Calculated properties

r²SCAN+D4 run on Al₃Pt₂ [P-3m1, trigonal] finished: ΔEf = -1.07 eV per atom [observed: formation enthalpy -475 kJ/mol (quoted from the de Boer and Pretorius compilations)]
GGA-PBEsol run on SnF₄ [I4/mmm, tetragonal] finished: ΔEf = -2.37 eV per atom [observed: formation enthalpy -1188 kJ/mol (298.15 K)]
r²SCAN0 run on BeBr₂ [Ibam, orthorhombic] finished: ΔEf = -1.23 eV per atom [observed: formation enthalpy -84.5 kcal/mol, or -1.22 eV/atom (298 K)]
GGA-PBE run on cotunnite (PbCl2) [Pnma] finished: ΔEf = -1.19 eV per atom [observed: formation enthalpy -359.4 kJ/mol (298 K)]
MS2 run on ZnHoCsTe₃ [Cmcm, orthorhombic] finished: ΔEf = -1.12 eV per atom
optB86b-vdW run on WTe₂ [Pmn2₁, orthorhombic] finished: ΔEf = -0.08 eV per atom [observed: formation enthalpy -38 kJ/mol (single crystal, 298.15 K, fluorine combustion calorimetry)]
HSEsol run on CuP₂ [P2₁/c, monoclinic] finished: ΔEf = -0.21 eV per atom [observed: formation enthalpy -121 kJ/mol (298 K)]
r2SCAN meta-GGA run on AlTi₂C MAX phase [P6₃/mmc, hexagonal] finished: ΔEf = -0.79 eV per atom